DFT results

Task: estimate the DFT-r2SCAN result for CsTa2O5F (Pna2_1).
Answer: atomic volume 16 Å³/atom

Q: What does r2SCAN+rVV10 give for CuAlSiTe4 (Pc)?
A: The atomic volume is 29 Å³/atom.

Task: estimate the DFT-r2SCAN result for Cs2LiPO4 (Cmc2_1).
Answer: atomic volume 18 Å³/atom

Task: estimate the DFT-r2SCAN result for Y2Pt (Pnma).
Answer: atomic volume 25 Å³/atom

Task: estimate the DFT-r2SCAN result for MnFe2Sn3 (Cmmm).
Answer: atomic volume 19 Å³/atom

Q: What does DFT-r2SCAN give for Bi12CdO20 (I23)?
A: The atomic volume is 16 Å³/atom.

Task: estimate the r2SCAN+rVV10 result for SbP4 (P2/m).
Answer: atomic volume 22 Å³/atom

Task: estimate the DFT-HSE06 result for AgCdI3 (R-3).
Answer: atomic volume 39 Å³/atom

Task: estimate the DFT-r2SCAN result for Hf2Ti6N8Te (Cmmm).
Answer: atomic volume 13 Å³/atom

Q: What does DFT-r2SCAN give for CsTe2O6 (R-3m)?
A: The atomic volume is 16 Å³/atom.
Experiment gives it a volume of 15.51 Å³/atom (110 K, diffraction).

Q: What does DFT-r2SCAN give for CoOsSiP7 (Pc)?
A: The atomic volume is 15 Å³/atom.

Task: estimate the DFT-r2SCAN result for La3CSb (Pnma).
Answer: atomic volume 28 Å³/atom